DFT results

crystal & space group & case & functional & remark & result & experimental value \\
\hline
Fe$_{2}$Se$_{3}$O$_{12}$ & #14 & - & DFT (r2SCAN) & not the ground state & lattice constant a 8.579 Å; lattice constant b 8.933 Å; lattice constant c 14.61 Å; density 3.900 g/cm³; mean distance to the nearest neighbour 1.679 Å; β of the conventional cell 124.7 ° & a = 8.53, b = 8.888 Å (single crystal, single-crystal X-ray diffraction, on the paper's own axes) \\
PdGe$_{2}$ & #64 & - & DFT (r2SCAN) & - & lattice constant a 11.62 Å; lattice constant b 6.004 Å; lattice constant c 5.981 Å; density 8.015 g/cm³; mean distance to the nearest neighbour 2.580 Å; shortest distance from Ge to its first shell of neighbours 2.541 Å & - \\
Mg$_{4}$SSe$_{3}$ & #38 & +1.2% biaxial strain parallel to (001) & hybrid DFT (HSE06) & - & lattice constant a 4.201 Å; lattice constant b 8.407 Å; lattice constant c 11.54 Å; density 2.984 g/cm³; mean distance to the nearest neighbour 2.520 Å; shortest distance from Se to its first shell of neighbours 2.556 Å & - \\
chlorotrifluoromethane & #36 & P = 4.5 GPa & HSE06+D3 & - & lattice constant a 6.561 Å; lattice constant b 8.964 Å; lattice constant c 4.373 Å; density 2.698 g/cm³; mean distance to the nearest neighbour 1.409 Å & - \\